Calculated properties

According to r2SCAN meta-GGA, Hf3Pd4Si4 (space group Immm) has a modulus of elasticity in shear of 93 GPa and an E of 238 GPa.
According to DFT (PBEsol), Sr2Ga (space group Pnma) has a modulus of elasticity in shear of 11 GPa and an E of 29 GPa.
According to r2SCAN meta-GGA, V2InC (space group P6_3/mmc) has a modulus of elasticity in shear of 113 GPa and an E of 276 GPa.
According to r2SCAN meta-GGA, CrNi6In (space group P4/mmm) has a modulus of elasticity in shear of 81 GPa and an E of 211 GPa.
At the r2SCAN+rVV10 level, Hf6C5 (space group C2/m) shows a modulus of elasticity in shear of 169 GPa and an E of 401 GPa.
At the r2SCAN meta-GGA level, LaCrOSe2 (space group Pnma) shows a modulus of elasticity in shear of 45 GPa and an E of 114 GPa.
According to r2SCAN meta-GGA, YMnSi (space group Pnma) has a modulus of elasticity in shear of 58 GPa and an E of 142 GPa.
In experiments on YTaO4 (P2/c), the Young's modulus is 182 GPa (film, nanoindentation). According to r2SCAN+rVV10, M'-yttrium tantalate has a modulus of elasticity in shear of 79 GPa and an E of 204 GPa.
At the r2SCAN meta-GGA level, Ca6MoO8 (space group Fm-3m) shows a modulus of elasticity in shear of 72 GPa and an E of 178 GPa.
At the r2SCAN meta-GGA level, Sc4AsS4 (space group I4/m) shows a modulus of elasticity in shear of 53 GPa and an E of 131 GPa.
According to r2SCAN meta-GGA, Ba2SnS3F2 (space group Pnma) has a modulus of elasticity in shear of 23 GPa and an E of 59 GPa.
According to r2SCAN meta-GGA, Y5Os2O12 (space group C2/m) has a modulus of elasticity in shear of 79 GPa and an E of 207 GPa.